Computed values

In experiments on BN (hexagonal (layered), P63/mmc), the smallest direct gap is 6.42 eV (film, 300 K, photocurrent excitation spectroscopy). BN (F-43m) (at 10 GPa) was studied in PBEsol, where its theoretical Eg^dir equals 8.906 eV.